First-principles data

Compound, Symmetry, System, Theory, Remark, Result, measured
Zn2SSe, Pmc21, -, SevenNet-0 (machine-learned potential), -, formation energy per atom -0.76 eV per atom, -
monoclinic WMo2S6, Cm, "two-dimensional (2D) nanosheet, thickness of 2 layers", PBE+D3(BJ), doubtful, electron affinity (EA) 4.03 eV, -
monoclinic RuNiGe2, P21, -, PET-OMat-S (machine-learned potential), -, lowest zone-center optical phonon frequency (negative if imaginary) 103.8 1/cm, -
monoclinic Sb2GaAl2As5, Cm, -, PBE+D3, -, V/N 26.2 Å³ per atom, -
hexagonal InGa3N4, P63mc, -, HSE06@PBE, -, calculated widest gap in the density of states around E_F 2.112 eV; calculated E_gap (HOMO-LUMO) 2.112 eV, "InGa3N4 (alloy, P63mc): band gap 2.55 eV (film, 105 nm, 295 K, optical transmission)"
tetragonal RbMnSb(100) slab, P4/nmm, 9.2 Å thick layer, DFT-PBEsol, not the ground state, work function Φ 2.55 eV, -
monoclinic HfZr2TiSi4, Pm, -, DFT-PBE, -, K_0 144 GPa, -
Li3N, P6/mmm, "neutral N vacancy, 32-atom cell", DFT-PBEsol, doubtful, total magnetic moment per cell 0.499 Bohr magnetons; highest spin magnetic moment among all atomic sites 0.014 Bohr magnetons, -